Q: What does RPBE give for green phase Y211?
A: The electronic dielectric constant is 6.01.

Task: estimate the HSE06 result for C14 Os2Y.
Answer: spin magnetic moment of Os 0.19 μ_B

In the lab, BaO (Fm-3m) shows a = 5.52 Å (powder, X-ray diffraction).
Task: estimate the BEEF-vdW result for rock-salt barium monoxide.
Answer: a-axis length 5.603 Å

When Pd3Zr (P63/mmc) is measured, a = 5.612, c = 9.232 Å (D0_24).
Task: estimate the SCAN result for Ni3Ti-type Pd3Zr.
Answer: a-axis length 5.627 Å and c lattice constant 9.241 Å